Computed values

| compound | space group | measured | theory | result |
|---|---|---|---|---|
| Pt2Ag3Au3 | Fmmm, no. 69 | - | r2SCAN meta-GGA | volumetric mass density 16.17 g/cm³; mean nearest-neighbour distance 2.845 angstrom; unit cell dimension a 7.984 angstrom; b 8.112 angstrom; lattice parameter c 8.276 angstrom; mean separation ⟨d⟩ between silver and its 12 closest neighbors 2.872 angstrom |
| Sc2In2YN5 | R-3m | - | r2SCAN meta-GGA | volumetric mass density 6.348 g/cm³; mean nearest-neighbour distance 2.303 angstrom; unit cell dimension a 3.293 angstrom; lattice parameter c 39.99 angstrom; ⟨d_NN⟩ (Y site, 6-fold coordination) 2.387 angstrom |
| Te4O4Se3S | Cm, no. 8 | - | r2SCAN+D3(BJ) | volumetric mass density 5.763 g/cm³; mean nearest-neighbour distance 2.150 angstrom; unit cell dimension a 8.581 angstrom; b 7.335 angstrom; lattice parameter c 8.453 angstrom; angle β between the conventional lattice vectors a and c 114.0 degrees |
| Nb8MoW | P-1, no. 2 | - | DFT (PBEsol) | volumetric mass density 9.969 g/cm³; mean nearest-neighbour distance 2.774 angstrom; unit cell dimension a 5.385 angstrom; b 5.390 angstrom; lattice parameter c 6.450 angstrom; mean separation ⟨d⟩ between molybdenum and its 8 closest neighbors 2.774 angstrom |
| RhZnCu4 | F-43m, no. 216 | - | r2SCAN meta-GGA | volumetric mass density 9.435 g/cm³; mean nearest-neighbour distance 2.495 angstrom; unit cell dimension a 6.675 angstrom; ⟨d_NN⟩ (Zn site, 16-fold coordination) 2.798 angstrom |
| CdGa2Te4 | P-42m, no. 111 | CdGa2Te4 (thiogallate type, I-4): density 5.63 g/cm³ (directly measured density) | r2SCAN meta-GGA | volumetric mass density 5.520 g/cm³; mean nearest-neighbour distance 2.681 angstrom; unit cell dimension a 6.005 angstrom; lattice parameter c 6.359 angstrom; ⟨d_NN⟩ (Te site, 3-fold coordination) 2.711 angstrom |
| Mo2PtCo | Pmm2 | - | r2SCAN meta-GGA | volumetric mass density 13.22 g/cm³; mean nearest-neighbour distance 2.671 angstrom; unit cell dimension a 2.683 angstrom; b 4.347 angstrom; lattice parameter c 4.804 angstrom; ⟨d_NN⟩ (Co site, 12-fold coordination) 2.699 angstrom |
| AgAlTe2 | P42/m | - | HSE06 hybrid DFT | volumetric mass density 4.161 g/cm³; mean nearest-neighbour distance 2.647 angstrom; unit cell dimension a 6.841 angstrom; lattice parameter c 6.652 angstrom; ⟨d_NN⟩ (Te site, 3-fold coordination) 2.649 angstrom |
| cubic Hf3N4 | I-43d | density 13.06 g/cm³ (cubic (c-Hf3N4)), a = 6.702 Å (powder) | r2SCAN meta-GGA | volumetric mass density 13.03 g/cm³; mean nearest-neighbour distance 2.194 angstrom; unit cell dimension a 6.707 angstrom; ⟨d_NN⟩ (Hf site, 8-fold coordination) 2.327 angstrom |
| BeHg5Se4Te2 | P3m1, no. 156 | - | r2SCAN meta-GGA | volumetric mass density 7.435 g/cm³; mean nearest-neighbour distance 2.614 angstrom; unit cell dimension a 4.335 angstrom; lattice parameter c 21.72 angstrom; ⟨d_NN⟩ (Be site, 4-fold coordination) 2.530 angstrom |
| K3BO3 | P63/m, no. 176 | - | r2SCAN meta-GGA | volumetric mass density 1.781 g/cm³; mean nearest-neighbour distance 1.910 angstrom; unit cell dimension a 9.800 angstrom; lattice parameter c 3.948 angstrom; ⟨d_NN⟩ (K site, 3-fold coordination) 2.694 angstrom |
| wurtzite MgTe | P63mc | density 3.86 g/cm³ (wurtzite, calculated (X-ray) density), a = 4.53, c = 7.38 Å (wurtzite) | r2SCAN meta-GGA | volumetric mass density 3.739 g/cm³; mean nearest-neighbour distance 2.797 angstrom; unit cell dimension a 4.573 angstrom; lattice parameter c 7.452 angstrom; ⟨d_NN⟩ (Mg site, 4-fold coordination) 2.798 angstrom |
| VTe2 | P-6m2, no. 187 | - | r2SCAN+rVV10 | volumetric mass density 6.277 g/cm³; mean nearest-neighbour distance 2.708 angstrom; unit cell dimension a 3.604 angstrom; lattice parameter c 21.59 angstrom; ⟨d_NN⟩ (V site, 6-fold coordination) 2.708 angstrom |
| ScZrAg4Ga2 | P-6m2, no. 187 | - | r2SCAN meta-GGA | volumetric mass density 7.825 g/cm³; mean nearest-neighbour distance 2.707 angstrom; unit cell dimension a 4.492 angstrom; lattice parameter c 8.586 angstrom; ⟨d_NN⟩ (Ag site, 11-fold coordination) 2.890 angstrom |
| PtAl | P4/nmm, no. 129 | PtAl (P213): density 12.8 g/cm³ (X-ray) | r2SCAN meta-GGA | volumetric mass density 12.47 g/cm³; mean nearest-neighbour distance 2.529 angstrom; unit cell dimension a 4.023 angstrom; lattice parameter c 3.656 angstrom; d_min(Pt–any atom) 2.529 angstrom |
| LaTi5Al4 | P4/mmm, no. 123 | - | DFT (PBEsol) | volumetric mass density 4.620 g/cm³; mean nearest-neighbour distance 2.794 angstrom; unit cell dimension a 3.320 angstrom; lattice parameter c 15.85 angstrom; mean first-shell distance ⟨R⟩ for the Ti site 2.753 angstrom |
| Mg6Al2N | Fm-3m, no. 225 | - | r2SCAN meta-GGA | volumetric mass density 2.184 g/cm³; mean nearest-neighbour distance 2.336 angstrom; unit cell dimension a 8.663 angstrom; ⟨d_NN⟩ (Al site, 12-fold coordination) 3.063 angstrom |
| Ta2RhNiCu2Al2 | P-4m2, no. 115 | - | r2SCAN meta-GGA | volumetric mass density 10.50 g/cm³; mean nearest-neighbour distance 2.612 angstrom; unit cell dimension a 4.281 angstrom; lattice parameter c 6.080 angstrom; ⟨d_NN⟩ (Ta site, 14-fold coordination) 2.800 angstrom |
| ZrMoC | P31m, no. 157 | - | r2SCAN meta-GGA | volumetric mass density 7.682 g/cm³; mean nearest-neighbour distance 2.181 angstrom; unit cell dimension a 5.454 angstrom; lattice parameter c 5.015 angstrom; ⟨d_NN⟩ (Zr site, 3-fold coordination) 2.297 angstrom |
| MgYZn2Hg | I-4m2, no. 119 | - | r2SCAN meta-GGA | volumetric mass density 7.273 g/cm³; mean nearest-neighbour distance 2.678 angstrom; unit cell dimension a 4.124 angstrom; lattice parameter c 11.94 angstrom; ⟨d_NN⟩ (Hg site, 8-fold coordination) 2.823 angstrom |
| Fe3Al2Pb | P-3m1 | - | DFT (PBEsol) | volumetric mass density 9.115 g/cm³; mean nearest-neighbour distance 2.467 angstrom; unit cell dimension a 4.165 angstrom; lattice parameter c 5.199 angstrom; ⟨d_NN⟩ (Pb site, 8-fold coordination) 2.585 angstrom |
| ZrTiPdIn | P4mm | - | DFT (PBEsol) | volumetric mass density 8.266 g/cm³; mean nearest-neighbour distance 2.817 angstrom; unit cell dimension a 3.011 angstrom; lattice parameter c 7.985 angstrom; ⟨d_NN⟩ (Pd site, 12-fold coordination) 2.872 angstrom |
| Lu2IrNi3 | R-3m, no. 166 | - | r2SCAN meta-GGA | volumetric mass density 13.18 g/cm³; mean nearest-neighbour distance 2.637 angstrom; unit cell dimension a 4.952 angstrom; lattice parameter c 12.78 angstrom; ⟨d_NN⟩ (Lu site, 16-fold coordination) 2.989 angstrom |
| Na2NbO3F | I4mm, no. 107 | - | r2SCAN meta-GGA | volumetric mass density 3.681 g/cm³; mean nearest-neighbour distance 2.027 angstrom; unit cell dimension a 3.914 angstrom; lattice parameter c 12.12 angstrom; ⟨d_NN⟩ (Na site, 9-fold coordination) 2.672 angstrom |